First-principles data

Calculations on KH (Fm3̄m, No. 225) with GGA-PBE yield a theoretical bandgap of 3.45 eV.
Calculations on Fe₃NiB₂ (Fmm2, No. 42) with GGA-PBEsol yield a lattice parameter along the a axis of 4.165 Å, a lattice parameter b of 7.036 Å, a unit-cell edge length c of 7.093 Å, a density ρ of 7.919 g cm⁻³, an average nearest-neighbor distance ⟨dNN⟩ of 2.118 Å and a minimum distance between any two atoms of 2.083 Å.
As measured, bulk CdSe0.2Te0.8 (alloy, F-43m) has a band gap of 1.43 eV (photoluminescence). With GGA-PBEsol, we obtain for a (112̄0)-oriented ordered CdSe₀.₂Te₀.₈ surface (R3m, No. 160) (6.8 Å film) a theoretical bandgap of 1.46 eV.
Calculations on a (100)-oriented VTaO₄ surface (Cmmm, No. 65) (13.2 Å film) with GGA-PBE yield an average nearest-neighbor distance ⟨dNN⟩ of 1.932 Å, a slab thickness between the outermost nuclei of 12.46 Å and a minimum distance between any two atoms of 1.805 Å.
With PET-OMat-S (machine-learned potential), we obtain for Cd4HgSSe4 (R3m) a Voigt–Reuss–Hill shear modulus of 15.28 GPa, an E_Hill of 41.20 GPa, a c11 of 70.33 GPa, a c12 of 34.65 GPa, a c13 of 30.30 GPa and a c33 of 75.14 GPa.
In the lab, SiO2 (amorphous) shows a mean surface energy of 0.259 J/m² (296 K, heat of solution). With PBE+D3(BJ), we obtain for a (001)-oriented rutile-type SiO₂ surface (8.1 Å film) (remark: doubtful: it includes the strain energy of another functional's geometry) a surface formation energy of 2.94 J/m^2.
Measurements on SrTe (Fm-3m) find an electron affinity of 2.4 eV (temperature dependence of conductivity and thermionic emission). Calculations on the (110) surface of rock-salt SrTe (Fm-3m) (9.4 Å film) with GGA-PBE yield an electron affinity of 2.21 eV.
Calculations on a (112̄0)-oriented InGa₂PSb₂ surface (P3m1, No. 156) (8.7 Å film) with GGA-PBE yield a theoretical smallest valence-to-conduction band gap at the same k-point of 0.857 eV.